Calculated properties

Calculations on orthorhombic Zn3SeTe2 (space group Imm2) with DFT-PBE yield a reciprocal of the direction-averaged inverse hole effective mass of 0.181 m0, a shear modulus (VRH average) of 23.68 GPa, a polycrystalline Young's modulus (Hill) of 60.82 GPa, a Poisson's ratio (Hill) of 0.284 and a polycrystalline P-wave velocity of 3.833 km s⁻¹.
Calculations on cubic NaO (space group Pm-3m) with DFT-r2SCAN yield a D(E) averaged from about 0.4 eV below to about 0.4 eV above E_F of 1.098 states/eV per atom and an E − E(P-62m) of 546.1 meV/atom.
With revPBE+D3(BJ), we obtain for a nanosheet of La2O2Sb2Se3S (remark: doubtful: the gap is so narrow that the bands may be crossed or inverted) a theoretical band gap of 0.03 eV.
With DFT-PBE, we obtain for orthorhombic WGe2SiO8 (space group Immm) (+2.4% biaxial strain in the (001) plane) a longest O bond length in the first coordination shell of 2.043 Å and an out-of-plane strain ε_⊥ for the (001) orientation of -0.727 %.
With DFT-PBEsol, we obtain for hexagonal Mg5Co9As7 (space group P-6) a D(E) averaged from about 0.4 eV below to about 0.4 eV above E_F of 0.716 states/eV per atom.
Calculations on tetragonal ordered Mg0.5Cd0.25Zn0.25O (space group P4/mmm) (-1% biaxial strain in the (100) plane) with PW91 yield a strain energy of 1.688 meV/atom and an average of the two in-plane principal stresses (tension taken as positive) of -2.518 GPa.
With DFT-r2SCAN, we obtain for VSiC2 (space group P3m1) (on the lattice of NbSiC2) a magnetization M of 0.25 μB per atom.
With SevenNet-0 (machine-learned potential), we obtain for HfZrO4 (space group P-4m2) an atomic volume of 11.5 Å³ per atom.
With bond-order (force field), we obtain for orthorhombic Cd2ZnTe3 (space group Cmc21) (-1% biaxial strain in the (010) plane) a strain energy of 1.533 meV/atom and an average of the two in-plane principal stresses (tension taken as positive) of -0.775 GPa.
With DFT-r2SCAN, we obtain for Rb2SbNbO6 (space group Fm-3m) a shear modulus (VRH average) of 130.0 GPa, a polycrystalline Young's modulus (Hill) of 314.3 GPa, an elastic constant C11 of 378.8 GPa, an elastic constant C12 of 80.94 GPa, an elastic constant C44 of 118.7 GPa and a Poisson's ratio (Hill) of 0.209.
With PW91, we obtain for trigonal Tl4V2O7 (space group P-3m1) a reciprocal of the direction-averaged inverse hole effective mass of 0.709 m0.
With DFT-PBE, we obtain for trigonal Ta2N3 (space group P-3m1) (on the lattice of V2N3) a D(E) averaged from about 0.2 eV below to about 0.2 eV above E_F of 0.241 states/eV per atom.
Calculations on tetragonal ordered Sr0.5Ba0.5F2 (space group P4/mmm) with DFT-PBE yield a theoretical band gap of 6.40 eV.
With DFT-r2SCAN, we obtain for Nb2CuAl (space group Pmmm) (+0.5% biaxial strain in the (001) plane) a cell length a of 2.845 Å, a unit-cell parameter b of 4.038 Å, a cell length c of 5.513 Å, a density of 7.246 g/cc, a mean distance to the closest neighbouring atom of 2.737 Å and a d_min(Al–first shell) of 2.757 Å.
Calculations on wurtzite CdO with PET-OMAD-S (machine-learned potential) yield an elastic constant C44 of 14.08 GPa, a Poisson's ratio (Hill) of 0.439, a polycrystalline P-wave velocity of 4.254 km s⁻¹, a transverse acoustic velocity v_T in polycrystalline form of 1.406 km s⁻¹ and a Debye characteristic temperature from elastic data of 188.3 K. In experiments on CdO (NaCl type, Fm-3m), the Debye temperature is 255 K (298 K, diffraction, X-ray Debye-Waller factors).
With DFT-PBEsol, we obtain for Ba2CuO2Cl (space group R-3m) (+1% biaxial strain in the (0001) plane) a strain energy of 1.086 meV/atom and an average of the two in-plane principal stresses (tension taken as positive) of 0.812 GPa.
With PW91, we obtain for orthorhombic ordered Ba0.5Ca0.5RuO3 (space group Imm2) (on the lattice of BaSrRu2O6) a magnetization M of 0.37 μB per atom.
Calculations on cubic WC (space group Fm-3m) (-1.5% biaxial strain in the (110) plane) with rev-vdW-DF2 yield an atomic volume of 10.3 Å³ per atom. In experiments on unstrained WC (P-6m2), the volume is 10.38 Å³/atom (300 K, diffraction).
Calculations on trigonal Li2CoNiO4 (space group P-3m1) with DFT-PBE yield a density of 4.711 g/cc, a mean distance to the closest neighbouring atom of 1.999 Å, a cell length a of 2.863 Å, a cell length c of 9.707 Å and a ⟨d⟩ from the Li site to its 6 NNs of 2.160 Å.
With DFT-PBEsol, we obtain for orthorhombic ZrTa7Si8 (space group Amm2) a theoretical band gap of 0.00 eV.
Calculations on hexagonal CaZnGeSb2 (space group P-6m2) with SevenNet-l3i5 (machine-learned potential) (remark: doubtful: it includes the strain energy of another functional's geometry) yield a formation energy from the elements of -0.26 eV/atom.
Calculations on GaIn3Sb4 (space group Amm2) (+3.6% uniaxial strain along [010]) with PBE0 yield a theoretical direct band gap of 0.755 eV.
With TPSS, we obtain for tetragonal SmRuSi (space group P4/nmm) (remark: doubtful: it includes the strain energy of another functional's geometry) a formation energy from the elements of -0.72 eV/atom.
With MACE-MPA-0 (machine-learned potential), we obtain for MgHg2O3 (space group Cmc21) (remark: without LO-TO splitting) a highest optical phonon frequency at Γ of 510 cm^-1.
Calculations on K2Sb2HfS6 (space group P-3) with DFT-PBEsol yield a formation energy from the elements of -1.00 eV/atom.
Calculations on orthorhombic KInH2O2 (space group Amm2) with rSCAN yield a theoretical direct band gap of 1.669 eV.
With PET-MAD-S 1.6 (machine-learned potential), we obtain for trigonal GeSi5C6 (space group P3m1) a formation energy from the elements of -0.22 eV/atom.
Calculations on cubic perovskite LaAlO3 (-0.75% biaxial strain in the (001) plane) with DFT-PBEsol yield a strain energy of 1.579 meV/atom and an average of the two in-plane principal stresses (tension taken as positive) of -3.076 GPa.
Calculations on orthorhombic Fe4Co3Ni (space group Cmmm) with DFT-r2SCAN (remark: doubtful: it includes the strain energy of another functional's geometry) yield a formation energy from the elements of -0.16 eV/atom.
With DFT-PBE, we obtain for tetragonal Sr2HfRuO6 (space group P4/mmm) (+3% biaxial strain in the (110) plane, other dimensions held) (remark: doubtful) a strain energy of 27.79 meV/atom.
Calculations on trigonal ordered In0.5Ga0.5Sb (space group P3m1) with DFT-PBEsol (remark: doubtful) yield a shear modulus (VRH average) of 24.12 GPa, a polycrystalline Young's modulus (Hill) of 61.58 GPa, an elastic constant C11 of 79.73 GPa, an elastic constant C12 of 30.93 GPa, an elastic constant C13 of 23.56 GPa and an elastic constant C33 of 98.45 GPa.
Calculations on chalcopyrite BeSiN2 (-1.2% uniaxial strain along [001]) with DFT-r2SCAN yield an atomic volume of 8.3 Å³ per atom. When unstrained BeSiN2 (Pna21) is measured, the volume is 8.36 Å³/atom (diffraction).